First-principles data

According to PBE+D3(BJ), As1 Ga1 Se2 Te1 (space group R3m) has a density of 6.069 g cm⁻³, a nearest-neighbor distance averaged over all atoms of 2.684 Å, a cell length a of 3.857 Å, a c-axis lattice parameter of 27.40 Å and a ⟨d⟩ from the As site to its 6 NNs of 2.729 Å.
At the rigid-ion Morse (force field) level, rutile (TiO₂) shows an atomic volume of 10.5 A^3/atom. Experiment gives it a volume of 10.41 Å³/atom (diffraction).